formula, space group, functional, volume [Å³/atom], experiment
orthorhombic Ti2Co3NiAl10, "Amm2, orthorhombic", HSE06, 13.5, -
triclinic CsSe3, "P-1, triclinic", r2SCAN, 36.5, -
LaAlGeO5, C2/c, r2SCAN, 12.0, -
In2AlF6, C2/m, PBEsol, 13.9, -
monoclinic NiAu2Zn2, "C2/m, monoclinic", PBEsol, 14.3, -
orthorhombic Ni2SnAs, "Pmmn, orthorhombic", MACE-MPA-0 (machine-learned potential), 15.9, -
cubic Mg3HgTe4, "P-43m, cubic", PBE0, 34.0, -
AlSiSe, C2/m, LDA, 22.7, -
TiTe3, P21/m, rVV10, 28.4, -
monoclinic Zr4C2SO, "C2/m, monoclinic", r2SCAN, 14.1, -
tetragonal Ca4Mg, "I4/m, tetragonal", r2SCAN, 38.7, -
ScHf2NiCu2Al3, Amm2, PBEsol, 15.7, -
cubic Ti2MoAu, "Fm-3m, cubic", r2SCAN, 16.0, -
Sr2IrCdIn, Cm, HSE06, 29.1, -
monoclinic Ru4IrRh3Co6, "Pm, monoclinic", PBEsol, 12.4, -
monoclinic PtPd3As, "C2/m, monoclinic", PBEsol, 15.7, -
monoclinic Li3Ag4Au4, "Cm, monoclinic", PBEsol, 15.9, -
orthorhombic TiHf2NbO8, "Cmmm, orthorhombic", PBEsol, 11.8, -
LiCd2GaTe4, I-42m, PBEsol+D3(BJ), 30.8, -
monoclinic Nb6AsPS12, "Pm, monoclinic", r2SCAN, 18.6, -
Ba2TlPCl2, P-6m2, r2SCAN, 34.8, -
Sr3MgIn, Cmcm, PET-OMAD-S (machine-learned potential), 36.9, -
GaAl4N2P3, I-4m2, PBEsol, 15.7, -
tetragonal IrO2, "P42/mnm, tetragonal", vdW-DF3-opt2, 10.8, volume = 10.68 Å³/atom (diffraction)